Calculated properties

| Compound | Space group | System | Method | Remark | Result | expt. |
|---|---|---|---|---|---|---|
| BeSiP2 | I-42d, tetragonal | - | MACE-MPA-0+D3(BJ) (machine-learned potential) | - | mean atomic volume 16 Å^3/atom | - |
| InAl3Ga2Se5S | Cm, monoclinic | - | r2SCAN+D3(BJ) | doubtful | electron effective mass m* 0.41 m₀ | - |
| K4AgCl5 | I4 | (100) surface, 14.3 Å film | r2SCAN meta-GGA | - | surface energy 0.2 J/m2 | - |
| FeCo2Pt5Ni2 | P4/mmm | (110) surface, 7.6 Å film | BEEF-vdW | - | work function φ 5.3 eV | - |
| NbPd4 | I4/m | - | WC | doubtful: it includes the strain energy of another functional's geometry | ΔH_f -0.4 eV atom⁻¹ | - |
| InRhBr6 | C2, monoclinic | two-dimensional crystal, layer number N = 1 | HSE06+D3 | - | calculated band gap 3.4 eV | - |
| Ru5Co4Ni | P4/m, tetragonal | - | BLYP | - | DOS within ~0.4 eV of E_F 1.359 states/eV per atom; spin polarization near E_F -0.61 %; largest on-site spin moment 0.758 μB | - |
| TiCu3O4 | Cm | (010) surface, 5.9 Å film | GGA-PBEsol | - | surface energy 0.5 J/m2 | - |
| Ba3TaSn2O9 | P2/m, monoclinic | - | TASK | doubtful: the average over energy may be far from the value at the Fermi level itself, and can even change the other way | DOS within ~0.4 eV of E_F 0.125 states/eV per atom | - |
| 2H-WSe2 | - | selenium-site tin, sublattice concentration 1/16 | DFT-LDA | - | calculated largest energy gap near the Fermi level 0.367 eV; calculated HOMO-LUMO energy gap ΔE_HL 0.000 eV | undoped WSe2 (2H, P63/mmc): band gap 1.3 eV (time-resolved ARPES) |
| In5As2Sb3 | Imm2 | (010) surface, 11.2 Å film | HISS | - | E_vac − E_CBM 4.1 eV | - |
| Mg2YCu9 | R-3m, rhombohedral | - | OFR2 | - | DOS within ~0.4 eV of E_F 0.436 states/eV per atom | - |
| CoNi2Cu2Al5 | P4mm | Mn substituting for Cu (next to 8 Al, 5 Cu and 1 Ni), 1 in 8 | MACE-MPA-0 (machine-learned potential) | - | substitution energy E_sub -0.3 eV | - |
| RhAuCuZn | F-43m, cubic | (110) surface plane, 10.6 Å slab | r2SCAN meta-GGA | - | work function φ 4.8 eV | - |
| NbFeNi2 | I4/mmm, tetragonal | (100) surface plane, 9.0 Å slab | PET-OMat-S (machine-learned potential) | - | surface energy 2.3 J/m2 | - |
| HfTa3V8 | P3m1, trigonal | - | r2SCAN+SOC | - | DOS within ~0.4 eV of E_F 1.170 states/eV per atom | - |